First-principles data

Ga2TeSe (R3m, rhombohedral) (-1.5% (0001) biaxial strain) was studied in LDA (remark: without LO-TO splitting), where its highest phonon wavenumber at q = 0 (without LO–TO splitting) equals 300 cm-1.

SnSiO4 (P2, monoclinic) (+1.6% (100) biaxial strain) was studied in PBEsol, where its calculated direct band gap equals 2.209 eV.

Pb2HfSnO6 (P4/mmm, tetragonal) was studied in PBEsol, where its average volume per atom equals 13.7 Å³ per atom.

A sheet of CuCl was studied in PBEsol, where its conduction band minimum below the vacuum level equals 4.05 eV.

Within PBEsol, TiCrC2 (R-3m, rhombohedral) is found to have a N(E) within ~0.2 eV of EF of 0.479 states/eV per atom and a mean Fermi speed of 2.873 10⁵ m/s.

Within PBEsol, MgCdTe2 (I-42d, tetragonal) (+3% strain along [001], no Poisson relaxation) (remark: without LO-TO splitting) is found to have a highest phonon wavenumber at q = 0 (without LO–TO splitting) of 247 cm-1.

B1 ZnS was studied in MACE-MPA-0 (machine-learned potential), where its energy relative to the P63mc phase equals 310.6 meV atom⁻¹.

Within r²SCAN, TaMo (R-3m, rhombohedral) (+3% (0001) biaxial strain) is found to have a lattice constant a of 9.440 Å, a cell parameter along the c axis of 5.378 Å, a calculated density of 13.29 g/cm^3, a mean nearest-neighbour (NN) spacing of 2.689 Å, a minimum distance from Ta to its nearest neighbors of 2.689 Å and a first-shell Ta bond distance (max.) of 2.869 Å.

rock-salt SnS (Fm-3m) was studied in PET-MAD-S 1.6 (machine-learned potential), where its polycrystalline longitudinal sound velocity equals 4.296 km/s, its transverse acoustic velocity vT in polycrystalline form equals 2.353 km/s and its elastic Debye temperature θD equals 268.0 K. When SnS (Pnma) is measured, the longitudinal speed of sound is 3715 m/s (ultrasonic pulse echo) and the transverse speed of sound is 1701 m/s, or 1.701 km/s (ultrasonic pulse echo). When SnS (phase not stated) is measured, the Debye temperature is 270 K (80 K).

CuAu-ordered Ga2SbAs (P-4m2) was studied in MACE-MPA-0 (machine-learned potential) (remark: without LO-TO splitting), where its highest phonon wavenumber at q = 0 (without LO–TO splitting) equals 226 cm-1.

Within PBEsol, Ba2LaSbO6 (C2/m, monoclinic) (at 12 GPa) is found to have an average volume per atom of 14.8 Å³ per atom.

Within PBEsol, Ba2TiZrO6 (P4/mmm, tetragonal) (keeping the Ba2HfZrO6 lattice) is found to have a mean nearest-neighbour (NN) spacing of 2.214 Å and a Ti-site bond length averaged over the 6 nearest neighbours of 2.052 Å.

Within PBE, VTaC2 (P4/mmm, tetragonal) is found to have an average volume per atom of 10.3 Å³ per atom.

Within SCAN, TaNbGe4 (P2, monoclinic) is found to have a N(E) within ~0.4 eV of EF of 0.319 states/eV per atom.

Within HSE06, In2PAs (P-4m2, tetragonal) is found to have a calculated direct band gap of 0.651 eV.

B6N5Sb (Cm) was studied in GFN1-xTB (tight binding) (remark: doubtful: it relaxed to a cell whose proportions differ from the given one's by over 8%; without LO-TO splitting), where its highest phonon wavenumber at q = 0 (without LO–TO splitting) equals 1292 cm-1.

antifluorite Na2Se (Fm-3m) (+1% uniaxial strain along [001]) was studied in HSE06@PBE, where its calculated direct band gap equals 2.830 eV.

GeBiSbTe4 (R3m, rhombohedral) was studied in LDA, where its average volume per atom equals 30.5 Å³ per atom.

Within PBEsol+D3, GaAlN2 (P3m1) (P3m1 order with 25% unlike pairs) (remark: doubtful: it includes the strain energy of another functional's geometry) is found to have a formation energy from the elements of -1.03 eV atom⁻¹.

Within WC, RbCdF3 (Pm-3m, cubic) (-0.75% (110) biaxial strain) is found to have a calculated E_gap of 3.11 eV.

Within LDA, a sheet of BiTeI (in-plane εxx = εyy = +1.5%) (remark: doubtful) is found to have an ionisation energy of 5.82 eV.

ZrTi4N5 (I4/m, tetragonal) (uniaxially strained by -1.2% along [100]) was studied in GFN1-xTB (tight binding), where its average volume per atom equals 9.3 Å³ per atom.

LaTaO4 (Cmmm, orthorhombic) was studied in HSE06, where its calculated E_gap equals 3.88 eV.

Within PW91, a sheet of Nb2CO2 is found to have a N(E) within ~0.2 eV of EF of 0.200 states/eV per atom.

In3AlP4 (R3m, rhombohedral) was studied in PBEsol, where its average volume per atom equals 24.1 Å³ per atom.

A sheet of WMoTe4 (+1% biaxial strain in its plane) was studied in r²SCAN, where its ionisation energy equals 4.95 eV.

zircon-type BiVO4 (+2.4% (001) biaxial strain, out-of-plane dimension fixed) was studied in PBE, where its ΔE vs. the undeformed cell equals 9.540 meV atom⁻¹ and its mean in-plane normal stress in the tension-positive convention equals 4.175 GPa.

cubic BaZrO3 was studied in GW (G₀W₀@PBEsol), where its calculated direct band gap equals 4.995 eV. Measurements on it find a smallest direct gap of 4.89 eV (cubic perovskite, UV-visible transmittance).

Within PBE+D3(BJ), 1T-SnSe2 (-1.5% (0001) biaxial strain) is found to have a ΔE vs. the undeformed cell of 4.235 meV atom⁻¹ and a mean in-plane normal stress in the tension-positive convention of -1.805 GPa.

RbNaH2O2 (Pm, monoclinic) was studied in r²SCAN (remark: doubtful), where its directional harmonic mean hole mass ⟨1/mh*⟩⁻¹ equals 1.938 mₑ.

CuPt-ordered GaAlAs2 (R3m) was studied in PBEsol, where its calculated E_gap equals 0.60 eV.

RuCu2Al3 (Fmm2, orthorhombic) was studied in PBE, where its N(E) within ~0.2 eV of EF equals 0.440 states/eV per atom.